{"formula": "ordered In₀.₅Al₀.₅As₀.₅Sb₀.₅", "sg": "Pmm2", "xc": "PBE", "bulk modulus [GPa]": 48}
{"formula": "WC-type NbN", "sg": "P-6m2", "xc": "r2SCAN", "bulk modulus [GPa]": 332, "experiment": "NbN (hexagonal epsilon-NbN, P63/mmc): bulk modulus = 360 GPa (powder, synchrotron XRD in diamond-anvil cell)"}
{"formula": "spinel tin(IV) nitride", "xc": "SevenNet-l3i5+D3(BJ) (machine-learned potential)", "bulk modulus [GPa]": 165, "experiment": "bulk modulus = 158 GPa (powder, high-pressure X-ray diffraction in argon)"}
{"formula": "ordered Si₀.₅Ge₀.₅", "sg": "P3m1", "xc": "Tersoff (force field)", "bulk modulus [GPa]": 86}
{"formula": "cubic PTO", "sg": "Pm-3m", "xc": "optB88-vdW", "bulk modulus [GPa]": 173, "experiment": "PbTiO3 (tetragonal perovskite, P4mm): bulk modulus = 88 GPa (single crystal, Brillouin light scattering)"}
{"formula": "SZO", "sg": "P4/mbm", "xc": "r2SCAN", "bulk modulus [GPa]": 158, "experiment": "SrZrO3 (Pnma): bulk modulus = 157 GPa (powder, quoted from McKnight et al. and Knight and Bull)"}
{"formula": "niobium metal", "xc": "WC", "bulk modulus [GPa]": 179, "experiment": "bulk modulus = 170.2 GPa (298 K, isothermal)"}
{"formula": "cubic niobium monocarbide", "xc": "SevenNet-0 (machine-learned potential)", "bulk modulus [GPa]": 295, "experiment": "bulk modulus = 307 GPa (initial value from lattice parameter compression, shock-based marker pressure scale, high-pressure X-ray diffraction)"}
{"formula": "SnPbBa₂O₆", "sg": "Fm-3m", "xc": "MACE-MPA-0 (machine-learned potential)", "bulk modulus [GPa]": 120}
{"formula": "GaAl2As3", "sg": "Cm", "case": "Cm order with 39% unlike pairs", "xc": "GFN1-xTB (tight binding)", "bulk modulus [GPa]": 63}
{"formula": "palladium silicide", "sg": "Fm-3m", "xc": "PBE", "bulk modulus [GPa]": 160}
{"formula": "Ge₃As₄", "sg": "Fd-3m", "xc": "SevenNet-0 (machine-learned potential)", "bulk modulus [GPa]": 66}